First-principles data

formula	space group	system	lab value	functional	calculated Eg^dir [eV]
monoclinic ordered Cd0.5Zn0.5Se(010) slab	Cm, no. 8	10.3 Å thick	bulk Cd0.5Zn0.5Se (alloy, F-43m): band gap = 2.1 eV (experimental value quoted from Adachi's 2009 compilation)	PBE	1.649
2H-molybdenum(IV) telluride	P63/mmc, no. 194	nanosheet, 3 ML	MoTe2 (P63/mmc): smallest direct gap = 1.06 eV (roughly, as the A exciton's energy, at an unstated temperature, by spectroscopic ellipsometry, on exfoliated multilayer flakes)	HSE06@PBE	1.550
rhombohedral HfSnO3	R-3, no. 148	-	-	LDA	3.134
rhombohedral AlNaSSe(11-20) slab	R3m, no. 160	12.6 Å thick	-	PBE0@PBE	3.711
wurtzite AlN	P63mc	(10-10) surface, 16.3 Å film	bulk AlN (hexagonal, P63mc): band gap = 6.0 eV	HSE06@PBE	4.152
hexagonal trisodium antimonide(0001) slab	P63/mmc, no. 194	19.1 Å thick	bulk Na3Sb (α, P63/mmc): band gap = 1.1 eV	SCAN	0.941
diamond (carbon)	-	(111) facet, slab thickness 16.5 Å, H-passivated	bulk C (diamond, Fd-3m): smallest direct gap = 7.12 eV (onset of direct absorption, natural diamond, optical absorption)	HSE06@PBE	3.251
2H-WSSe	-	nanosheet, 3 ML	WSSe (alloy, P63/mmc): optical gap = 1.77 eV (1 layer, micro-photoluminescence peak)	PBE+D3(BJ)	0.598
LiI	Fm-3m	(110) surface, 4.2 Å film	bulk LiI (Fm-3m): band gap = 5.9 eV	PBEsol	3.831
SiGe	R-3m	(11-20) surface, 3.9 Å film, hydrogen-capped	-	HSE06@PBE	2.819
hexagonal zinc telluride(10-10) slab	P63mc, no. 186	3.7 Å thick	ZnTe (P63mc): band gap = 2.3 eV (nanostructure, micro-photoluminescence of single nanowires at room temperature)	PBEsol	2.223
orthorhombic CeTh2O6(001) slab	Immm, no. 71	11.7 Å thick	-	PBEsol	1.788